DFT results

We ran DFT-r2SCAN on CdP2Sn chalcopyrite and found that its E_f is -0.18 eV per atom. In the lab, CdP2Sn (I-42d) shows a formation enthalpy of -89.8 kJ/mol.
We ran DFT-HSE06 on CoP2 (P21/c) and found that its E_f is -0.45 eV per atom.
When K2Zn(CN)4 (Fd-3m) is calculated with HSE06+D3, the E_f is -0.13 eV per atom. Measurements on K2Zn(CN)4 (Fd-3m) find a formation enthalpy of -100 kJ/mol, or -0.09422 eV/atom (298 K).
We ran vdW-DF-cx on pyrochlore O7Ti2Yb2 and found that its E_f is -3.20 eV per atom.
When β-BH4Na (P4_2/nmc, #137) is calculated with SCAN, the E_f is -0.40 eV per atom. In experiments on BH4Na (Fm-3m), the formation enthalpy is -43.82 kcal/mol (298 K).
We ran DFT-r2SCAN on rock-salt CrN (Fm-3m, #225) and found that its E_f is -0.87 eV per atom. Measurements on it find a formation enthalpy of -0.614 eV/atom (298 K).
When alpha-NiS is calculated with rev-vdW-DF2, the E_f is -0.36 eV per atom. Measurements on it find a formation enthalpy of -92.8 kJ/mol (NiAs type, 298 K).
When cubic Cu3Pt (Pm-3m, #221) is calculated with RPBE, the E_f is -0.14 eV per atom. Experiment gives it a formation enthalpy of -43.19 kJ/mol (powder, direct synthesis calorimetry).
When SiS2-type BeBr2 is calculated with LAK, the E_f is -1.09 eV per atom. Experimentally, it has a formation enthalpy of -88.4 kcal/mol, or -1.28 eV/atom (298 K).
When orthorhombic BaV2O6·H2O (P2_12_12_1, #19) is calculated with BEEF-vdW, the E_f is -2.26 eV per atom.
We ran BLYP on CeN (Fm-3m) and found that its E_f is -1.48 eV per atom. When CeN (Fm-3m) is measured, the formation enthalpy is -78 kcal/mol (298 K).
We ran DFT-PBE on chalcopyrite P2SiZn and found that its E_f is -0.34 eV per atom. In the lab, it shows a formation enthalpy of -123.9 kJ/mol.
We ran revPBE on rock-salt LaS (Fm-3m, #225) and found that its E_f is -2.09 eV per atom. Experimentally, it has a formation enthalpy of -455 kJ/mol (298 K, thermochemical tables).
When hexagonal AlN3Ti4 (P6_3/mmc, #194) is calculated with revPBE+D3, the E_f is -1.57 eV per atom.
We ran rev-vdW-DF2 on orthorhombic C2NiY (Amm2, #38) and found that its E_f is -0.42 eV per atom.
We ran PET-MAD (a learned potential that was trained on r2SCAN), at its own relaxed structure and not DFT's on β-Mg2Si and found that its E_f is -0.21 eV per atom. In the lab, it shows a formation enthalpy of -67 kJ/mol, or -0.23 eV/atom.
When Li2SO4·H2O (P21) is calculated with DFT-HSE06, the E_f is -1.71 eV per atom. Experimentally, Li2SO4·H2O (P21) has a formation enthalpy of -1.799 eV/atom (298.15 K).
When theta-CuAl2 (I4/mcm) is calculated with revPBE+D3, the E_f is -0.12 eV per atom. Experiment gives it a formation enthalpy of -9.75 kcal/mol (298 K).
When orthorhombic H2Sr is calculated with revPBE, the E_f is -0.47 eV per atom. Experiment gives it a formation enthalpy of -42.2 kcal/mol (orthorhombic).
We ran DFT-PBE on hexagonal AsClHg3S4 (P6_3mc, #186) and found that its E_f is -0.24 eV per atom.
When beta-NbPt3 is calculated with r2SCAN+rVV10, the E_f is -0.73 eV per atom.
When 1T-Te2Ti is calculated with revPBE (remark: it relaxed far from the starting structure), the E_f is -0.72 eV per atom. In experiments on Te2Ti (P-3m1), the formation enthalpy is -50.9 kcal/mol.
We ran BEEF-vdW on cubic Co2GaV (Fm-3m, #225) and found that its E_f is -0.27 eV per atom. Measurements on it find a formation enthalpy of -113.6 kJ/mol (powder, 298 K, high-temperature direct synthesis calorimetry).
We ran r2SCANh on CdCl2 (R-3m) and found that its E_f is -1.40 eV per atom. Experiment gives CdCl2 (R-3m) a formation enthalpy of -391.5 kJ/mol (298 K).
We ran DFT-HSE06 on orthorhombic CuRb2S4V (Fddd, #70) and found that its E_f is -1.15 eV per atom.
We ran r2SCANh on cubic Laves phase NdPt2 and found that its E_f is -1.20 eV per atom. Measurements on it find a formation enthalpy of -293.8 kJ/mol (powder, direct synthesis calorimetry).
When BaCu2GeS4 (P3121) is calculated with r2SCAN+D3, the E_f is -0.97 eV per atom.
We ran DFT (LDA) on diopside (CaMgO6Si2) and found that its E_f is -3.29 eV per atom. As measured, it has a formation enthalpy of -3210.8 kJ/mol (diopside, 298.15 K).
When cubic CeRh3 (Pm-3m, #221) is calculated with DFT (LDA), the E_f is -0.58 eV per atom.
When tetragonal Bi2O2Se (I4/mmm, #139) is calculated with r2SCANh, the E_f is -1.01 eV per atom. Experimentally, it has a formation enthalpy of -0.907 eV per atom (give or take 0.035, at 298 K, from decomposition pressures).
When alpha-AlLiO6Si2 is calculated with DFT-r2SCAN, the E_f is -3.03 eV per atom. As measured, it has a formation enthalpy of -730.1 kcal/mol (α spodumene, 298 K).
When tetragonal RhSn2 (I4/mcm, #140) is calculated with r2SCANh, the E_f is -0.41 eV per atom.